Calculated properties

BaAl2Se4 (I4/m); MACE-MPA-0 (machine-learned potential); volume 29.4 Å3/atom
BaPdInGa (R3m, rhombohedral); DFT (PBEsol); enthalpy of formation -0.55 eV per atom
layered hexagonal MgMoN2, uniaxially strained by -1% along [0001]; HSE06 hybrid DFT; volume 9.4 Å3/atom [experiment: unstrained MgMoN2 (P63/mmc): volume 9.68 Å³/atom (298 K, diffraction)]
AuSb (Cmcm, orthorhombic); SOGGA (remark: doubtful: it relaxed to a cell whose proportions differ from the given one's by over 8%); volume 23.0 Å3/atom
bismuth selenobromide (P21/m, monoclinic), shear strain of +1.12% between the [010] and [100] directions; rVV10; elastic strain energy 0.099 meV atom⁻¹; shear stress τ 0.086 GPa
ScInS2 (R-3m, rhombohedral), (0001) in-plane biaxial strain of -1.5%; HSE06 hybrid DFT; strain perpendicular to the (0001) plane 0.793 %
ordered AlAs0.5Sb0.5 (P3m1, trigonal), at 2 gigapascals; PET-OMAD-S (machine-learned potential); volume 25.1 Å3/atom
AuCu2Zn (Pmmm, orthorhombic); DFT (PBEsol); volume 13.3 Å3/atom